Simulation summary

Q: What does PBEsol+DMFT give for BaSrCo4O8 [P-31m] (remark: not the ground state)?
A: The highest long-lived on-site d-electron moment in the paramagnetic (PM) phase is 3.646 μB and the largest instantaneous d-shell moment m_inst is 3.686 μB.

Q: What does DFT (LDA) give for Pt3Cu2 [#166]?
A: The atomic volume is 13 Å³/atom.

Q: What does DFT-PBEsol give for Mg2Hg2Se3Te [Cm] (on the lattice of Cd2Hg2Se3Te)?
A: The mean nearest-neighbour (NN) spacing is 2.658 angstrom and the mean Mg-site bond distance (CN = 4) is 2.641 angstrom.

Q: What does DFT-r2SCAN give for In2Ga2ZnCuO8 [#6] (+1% uniaxial strain along [010])?
A: The unit-cell edge length a is 5.781 angstrom, the lattice parameter b is 3.397 angstrom, the lattice constant c is 8.544 angstrom, the volumetric mass density is 6.347 g/cc, the mean nearest-neighbour (NN) spacing is 1.973 angstrom and the shortest O–neighbor distance in the first coordination shell is 1.920 angstrom.

Q: What does DFT-r2SCAN give for KNa2Pb2Cl8 [#2]?
A: The unit-cell edge length a is 7.903 angstrom, the lattice parameter b is 7.936 angstrom, the lattice constant c is 8.001 angstrom, the volumetric mass density is 3.281 g/cc and the mean nearest-neighbour (NN) spacing is 2.783 angstrom.

Q: What does DFT-PBEsol give for Sr2Ag2PSb [#187] (+3% biaxial strain in the (10-10) plane)?
A: The atomic volume is 26 Å³/atom.

As measured, unstrained PbZrO3 (Amm2) has a volume of 14.36 Å³/atom (diffraction).
Q: What does DFT-PBEsol give for PZO [#38] (-1.5% uniaxial strain along [001])?
A: The atomic volume is 14 Å³/atom.

Q: What does MACE-MPA-0 (machine-learned potential) give for Ag3O2 [#166] (remark: without LO-TO splitting)?
A: The highest-frequency Γ mode without LO–TO splitting is 466 cm^-1.

Task: estimate the DFT (LDA) result for Pt5Co2SiGe3 [P3m1].
Answer: density of states within about 0.4 eV of the Fermi energy 0.546 states/eV per atom

Task: estimate the DFT-r2SCAN result for Fe5Co2Sn [#139].
Answer: bulk modulus B 160 GPa

As measured, HfN (Fm-3m) has a density of 14.1 g/cm³.
Q: What does DFT-r2SCAN give for hafnium nitride [#194]?
A: The unit-cell edge length a is 3.144 angstrom, the lattice constant c is 5.427 angstrom, the volumetric mass density is 13.76 g/cc, the mean nearest-neighbour (NN) spacing is 2.266 angstrom, the shortest Hf–neighbor distance in the first coordination shell is 2.266 angstrom and the longest Hf bond length in the first coordination shell is 2.266 angstrom.

Task: estimate the DFT-r2SCAN result for Ag12CuIn3 [#123] (-2.4% uniaxial strain along [110]) (remark: doubtful).
Answer: E_strain 3.835 meV per atom